Computed values

Compound  Space group  Case  Theory  Remark  Result  measured
O6ScSr2Ta  P4/mmm  -  MACE-MPA-0 (machine-learned potential)  -  enthalpy of formation -3.31 eV atom⁻¹  -
Ga2Mg3Rh  Immm  -  HSEsol  doubtful: it relaxed to a cell whose proportions differ from the given one's by over 8%  mean atomic volume 17.6 Å³ per atom  -
BaGa  Imma  -  SCAN  -  density of states within about 0.2 eV of the Fermi energy 0.636 states/eV per atom; avg. Fermi velocity vF 4.343 10⁵ m/s  -
Cd4HgS5  R3m  -  optB88-vdW  -  calculated VBM–CBM gap 0.42 eV  -
AlSScSe3Zn  P1  -  SevenNet-l3i5 (machine-learned potential)  -  enthalpy of formation -1.07 eV atom⁻¹  -
GaInN2  R3m  under biaxial strain of +1% in the (0001) plane  optB86b-vdW  -  calculated minimum direct band gap 0.183 eV  In0.5Ga0.5N (alloy, wurtzite, P63mc): band gap 1.75 eV (film, 295 K, optical absorption)
Br4Li2Pb  C2/m  -  rev-vdW-DF2  -  harmonic average of the effective mass of holes over crystal directions 0.805 mₑ  -
AsCo2O2Sb  P21  -  DFT-PBEsol  -  harmonic average of the effective mass of holes over crystal directions 1.956 mₑ; G_Hill 77.78 GPa; polycrystalline Young's modulus (Hill) 200.6 GPa; polycrystalline Poisson's ratio ν (Hill average) 0.289; longitudinal acoustic velocity (polycrystalline average) 5.794 km s⁻¹  -
In3TePS  P3m1  -  DFT-r2SCAN  -  enthalpy of formation -0.36 eV atom⁻¹  -
RbNaCdSnCl6  R3  -  PET-MAD-S 1.6 (machine-learned potential)  without LO-TO splitting  ω_max(Γ) 256 1/cm  -
C2NbV2  C2/c  -  r²SCAN+SOC  -  mean atomic volume 11.2 Å³ per atom  -
Ca4ClIN2  P-6m2  -3% strain applied along the [11-20] axis  GW (G₀W₀@r²SCAN)  -  calculated VBM–CBM gap 3.72 eV  -
FeNbTi2V2  C2/m  under biaxial strain of -3% in the (100) plane  DFT-HSE06  -  lowest q = 0 optical phonon frequency ν_opt (minus sign if imaginary) 121.5 1/cm  -
V3Cu2  I4/mmm  -  DFT-HSE06  -  density of states within about 0.4 eV of the Fermi energy 0.501 states/eV per atom; highest Gamma-point phonon wavenumber of the calculated cell 322.4 1/cm  -
C2SV4Zn  P-6m2  -  SevenNet-0 (machine-learned potential)  -  lowest q = 0 optical phonon frequency ν_opt (minus sign if imaginary) 66.32 1/cm  -
AlGaS3  Cc  -  DFT-r2SCAN  -  cell parameter a 11.28 angstrom; b-axis lattice constant 6.475 angstrom; length of lattice vector c 7.040 angstrom; mass density 2.917 g/cm3; average nearest-neighbor distance 2.232 angstrom; interaxial angle β in the conventional cell 121.3 °  -